Computed values

crystal	space group	case	functional	remark	result	measured
SeO2 (selenium dioxide)	Aea2, #41	-	HSE06+D3(BJ)	-	energy of formation -0.46 eV per atom	SeO2 (P42/mbc): formation enthalpy -225.1 kJ/mol (298 K)
Mg2SiGe2	Cm, #8	-	DFT (r2SCAN)	-	volume 21.1 Å³ per atom	-
Ni2AgGe	P4/mmm	-	DFT (PBEsol)	without LO-TO splitting	top optical phonon 262 cm⁻¹	-
CuRhMo2	Pmmm, #47	constrained to the Mo2RhPt lattice	hybrid DFT (HSE06)	-	density of states within about 0.2 eV of the Fermi level 0.572 states/eV per atom; mean Fermi velocity 5.148 10⁵ m/s	-
SnTaV2	Cmcm, #63	-2.25% biaxial strain parallel to (001), zero out-of-plane strain	rev-vdW-DF2	-	density of states within about 0.2 eV of the Fermi level 0.871 states/eV per atom	-
Al2GeS	I-42d, #122	-1.5% (110) biaxial strain	PBE0+SOC	-	calculated band gap 2.36 eV	-
LaYH4	P4/mmm	1 + 1 superlattice	SevenNet-l3i5 (machine-learned potential)	-	volume 13.4 Å³ per atom	-
Be2Zn2TeS3	Pm	-	DFT (r2SCAN)	-	static permittivity 8.6	-
Cu3SbS4	P-43m, #215	-	optB88-vdW	-	energy of formation -0.34 eV per atom	Cu3SbS4 (I-42m): formation enthalpy -248 kJ/mol (powder, 298 K, EMF)
PdMoTa4	P4/mmm, #123	-	AM05	-	volume 16.7 Å³ per atom	-
Zn2Mg6N	Fm-3m, #225	-	PET-OMat-S (machine-learned potential)	-	longitudinal speed of sound in a polycrystal 5.790 km/s; transverse speed of sound in a polycrystal 3.472 km/s; elastic Debye temperature 438.4 K	-
BSeCl	Amm2	+1% uniaxial strain along [010]	HSE06+D3	-	calculated smallest direct gap 2.943 eV; energy relative to the unstrained cell 0.043 meV/atom; uniaxial stress, positive in tension 0.099 GPa	-
InLaSe2	P21, #4	-	DFT (r2SCAN)	-	lowest optical phonon at the zone centre (negative if imaginary) 19.76 cm⁻¹	-
Ti4SbN2S	P-6m2	-	DFT-LDA	-	density of states within about 0.2 eV of the Fermi level 0.504 states/eV per atom	-
ZnAg2Cu2	I4/mmm, #139	constrained to the Pd2Ag2Zn lattice	DFT (PBEsol)	-	calculated band gap 0.00 eV	-
Al2MnY	Cmcm, #63	-	PET-OMat-S (machine-learned potential)	-	lowest optical phonon at the zone centre (negative if imaginary) 88.29 cm⁻¹	-